Simulation summary

α-V<sub>2</sub>O<sub>5</sub> [Pmmn], biaxially strained by -3% in the (100) plane
functional: HSE06
calculated smallest direct gap: 3.544 eV
measured: unstrained V2O5 (Pmmn): smallest direct gap = 2.3 eV (powder, diffuse reflectance)

InAl4PAs4 [R3m], +3% biaxial strain in the (0001) plane
functional: mBEEF
calculated smallest direct gap: 1.485 eV

Sr2PdAl [R3m]
functional: vdW-DF2
cell volume per atom: 35.5 Å3/atom

CuZnPt<sub>2</sub>Ba<sub>4</sub>Sb<sub>4</sub> [Imm2]
functional: PBEsol
D(E) averaged from about 0.4 eV below to about 0.4 eV above E<sub>F</sub>: 0.272 states/eV per atom

NaZn2AlTe4 [I-42m]
functional: optPBE-vdW
effective mass of electrons: 0.12 m₀

Nb<sub>2</sub>BaO<sub>6</sub> [C2/m]
functional: GW (G₀W₀@r2SCAN)
calculated band gap: 5.52 eV
measured: Nb2BaO6 (C2221): band gap = 3.77 eV (powder, diffuse reflectance)

TaZrMn4 [F-43m], on the lattice of HfZrMn4
functional: PBEsol
lowest zone-center optical phonon frequency (negative if imaginary): 123.2 cm-1

Cd<sub>6</sub>S<sub>3</sub>Se<sub>2</sub>Te [R3m]
functional: PBEsol
arithmetic mean of the Voigt and Reuss shear moduli: 15.41 GPa
E<sub>VRH</sub>: 42.17 GPa
single-crystal elastic constant C11: 75.67 GPa
single-crystal elastic constant C12: 45.06 GPa
single-crystal elastic constant C13: 38.15 GPa
single-crystal elastic constant C33: 85.36 GPa

Cs3RbAuBr3 [Amm2]
functional: r²SCAN
calculated density: 4.058 g/cm^3
average nearest-neighbor distance ⟨d<sub>NN</sub>⟩: 3.567 Å
lattice parameter a: 5.103 Å
unit-cell edge length b: 14.41 Å
cell parameter along the c axis: 10.25 Å
mean Cs–neighbor distance (6 nearest neighbors): 3.635 Å

CdZnSeTe [R3m]
functional: PBEsol
lattice parameter a: 4.300 Å
cell parameter along the c axis: 21.03 Å
calculated density: 5.688 g/cm^3
average nearest-neighbor distance ⟨d<sub>NN</sub>⟩: 2.537 Å

Ba3As2 [P-3m1]
functional: PBEsol
remark: doubtful: the gap is so narrow that the bands may be crossed or inverted
calculated band gap: 0.13 eV

CdZnMg<sub>4</sub>S<sub>6</sub> [C2/m], 15 GPa
functional: LDA
cell volume per atom: 15.1 Å3/atom

Hg<sub>5</sub>S<sub>4</sub>Se [I4/mmm]
functional: HISS
calculated band gap: 0.00 eV

Ba2SrAl2As4 [C2/m]
functional: OFR2
ΔE<sub>f</sub>: -1.06 eV/atom

CaSrBa<sub>2</sub>S<sub>4</sub> [P2/m], +2.25% axial strain in the [100] direction
functional: HSE06
lattice parameter a: 7.681 Å
unit-cell edge length b: 4.317 Å
cell parameter along the c axis: 7.503 Å
calculated density: 3.761 g/cm^3
average nearest-neighbor distance ⟨d<sub>NN</sub>⟩: 3.031 Å
shortest center-to-vertex distance in the S coordination polyhedron: 2.968 Å

TiZr<sub>2</sub>NbN<sub>4</sub> [Pmm2]
functional: r²SCAN
calculated density: 7.126 g/cm^3
average nearest-neighbor distance ⟨d<sub>NN</sub>⟩: 2.207 Å
lattice parameter a: 3.069 Å
unit-cell edge length b: 5.414 Å
cell parameter along the c axis: 5.319 Å
mean distance d<sub>avg</sub> of the 6 nearest atoms from the Nb site: 2.201 Å

GaNb<sub>2</sub>C [R-3m]
functional: r²SCAN
D(E) averaged from about 0.2 eV below to about 0.2 eV above E<sub>F</sub>: 0.433 states/eV per atom
mean carrier speed at the Fermi energy: 5.042 10⁵ m/s
directionally averaged bare plasma frequency: 4.970 eV
unscreened plasma energy in the basal plane: 4.994 eV
c-axis unscreened plasma energy: 4.919 eV
product of resistivity and electron mean free path, averaged over directions: 11.95 10⁻¹⁶ Ω m²

W<sub>3</sub>Si<sub>2</sub>Ge<sub>4</sub> [C2]
functional: PBEsol
transverse elastic wave velocity in the polycrystal: 3.240 km/s
Debye temperature from elastic constants: 440.5 K

ReSeTe [P3m1], in the unit cell of CrSeTe
functional: HSE03
max. atomic spin moment m<sub>s</sub>: 1.868 μB

Hg<sub>4</sub>Pb<sub>2</sub>Se<sub>3</sub>S<sub>3</sub> [P1]
functional: r²SCAN
calculated density: 7.265 g/cm^3
average nearest-neighbor distance ⟨d<sub>NN</sub>⟩: 2.609 Å
lattice parameter a: 6.830 Å
unit-cell edge length b: 7.014 Å
cell parameter along the c axis: 8.105 Å
mean distance d<sub>avg</sub> of the 4 nearest atoms from the Pb site: 2.884 Å

Sc<sub>6</sub>SiGe<sub>2</sub>Se<sub>3</sub> [C2/m]
functional: HSE06
cell volume per atom: 20.8 Å3/atom

Fr2Cs3HBr4 [Cm]
functional: optPBE-vdW
remark: doubtful
directionally averaged hole effective mass (harmonic mean): 2.728 m₀

NiLaCa<sub>2</sub>Sr [P4/mmm], biaxially strained by -2.25% in the (100) plane
functional: r²SCAN
cell volume per atom: 35.3 Å3/atom

L12 Ni3Mn [Pm-3m], on the lattice of Ni3Pd
functional: LAK
remark: doubtful
mean carrier speed at the Fermi energy: 4.365 10⁵ m/s